Measurements on NaF (Fm-3m) find a volume of 12.44 Å³/atom (303 K, diffraction). We ran MACE-MPA-0 (machine-learned potential) on rock salt NaF and found that its cell volume per atom is 13 Å³/atom.
We ran PW91 on inverse perovskite Rb3AuO and found that its formation energy is -0.7 eV/atom.
When orthorhombic ordered Zn0.5Hg0.5S0.5Te0.5 in Pmm2, no. 25 is calculated with DFT-PBEsol (remark: without LO-TO splitting), the highest Γ-point phonon frequency is 241 cm-1.
When Ba4AlFeNb2O12 in Amm2 is calculated with DFT-PBE, the cell volume per atom is 14 Å³/atom.
We ran DFT-PBE on tetragonal ordered Hf0.75Ti0.25O2 in P-4m2, no. 115 (on the lattice of Hf3ZrO8) and found that its computed bandgap energy is 2.2 eV.
When monoclinic Nb5VN3 in Cm, no. 8 (-0.75% biaxial strain in the (001) plane) is calculated with r2SCAN+rVV10, the density of states within about 0.2 eV of the Fermi energy is 0.414 states/eV per atom.
We ran PBE+D3(BJ) on trigonal HfVPtSe6 in P3m1, no. 156 (-1% biaxial strain in the (11-20) plane) and found that its cell volume per atom is 21 Å³/atom.
When CoNi2Cu2 in R-3m is calculated with EAM (force field), the G_VRH is 69.08 GPa, the Hill-averaged Young's modulus is 179.0 GPa, the C11 is 266.8 GPa, the C12 is 101.3 GPa, the C13 is 76.06 GPa and the C33 is 272.2 GPa.
We ran SCAN on orthorhombic Pd2GeIn in C222, no. 21 (at 5 GPa) and found that its density of states within about 0.2 eV of the Fermi energy is 0.458 states/eV per atom and its Fermi velocity averaged over the Fermi surface is 6.105 10⁵ m/s.
We ran MACE-MPA-0 (machine-learned potential) on cubic SrZrO3 (remark: without LO-TO splitting) and found that its highest Γ-point phonon frequency is 550 cm-1.
We ran PBEsol+D3(BJ) on orthorhombic AuBi2Sb2 in Aea2, no. 41 (on the lattice of AuSn2Sb2) and found that its computed bandgap energy is 0.0 eV.
We ran DFT-PBE on orthorhombic CaHfO3 in Pnma, no. 62 (+1% biaxial strain in the (100) plane) (remark: doubtful: it includes the strain energy of another functional's geometry) and found that its energy difference ΔE with respect to the unstrained lattice is -7.252 meV atom⁻¹.